[r2SCAN+rVV10] InGeSbSe4 (#160): volume = 25.3 Å³ per atom
[r2SCAN] HfSH2 (#160): volume = 10.9 Å³ per atom
[LDA] ZnPt3CaSr (#160): volume = 18.2 Å³ per atom
[HSE06+D3(BJ)] 2H-tantalum(IV) sulfide, -1.5% uniaxial deformation along [1-100]: volume = 17.8 Å³ per atom; vs experimental value: unstrained TaS2 (P63/mmc): volume 19.18 Å³/atom (diffraction)
[r2SCAN] Pt3Pd3La4Sr2 (#139): volume = 24.9 Å³ per atom
[r2SCAN] RhNaRb2I4Br2 (#12), under 2 GPa: volume = 33.1 Å³ per atom
[SevenNet-0+D3(BJ) (machine-learned potential)] rhombohedral molybdenum disulphide, -1.5% uniaxial deformation along [11-20]: volume = 17.0 Å³ per atom; vs experimental value: unstrained MoS2 (R3m): volume 17.68 Å³/atom (diffraction)
[rVV10] SnAs2O6F2 (#164): volume = 14.8 Å³ per atom
[vdW-DF-C09] Cu3Pt2 (#166), under biaxial strain of -2.4% in the (0001) plane: volume = 12.8 Å³ per atom
[OFR2] AgY2Mg (#225): volume = 24.9 Å³ per atom
[PET-OMat-S (machine-learned potential)] Cu4ZrLi (#216): volume = 14.0 Å³ per atom
[WC] MoAgNi2 (I4/mmm): volume = 13.1 Å³ per atom
[PET-OMat-S (machine-learned potential)] CdSn4STe4 (#160): volume = 30.3 Å³ per atom
[r2SCAN] InScS2 (#160), under biaxial strain of -3.6% in the (0001) plane: volume = 21.5 Å³ per atom
[HSE06] ilmenite-type zinc metasilicate: volume = 9.0 Å³ per atom; vs experimental value: ZnSiO3 (C2/c): volume 11.05 Å³/atom (diffraction)
[PBEsol] SnMg2GeO6 (#146): volume = 10.5 Å³ per atom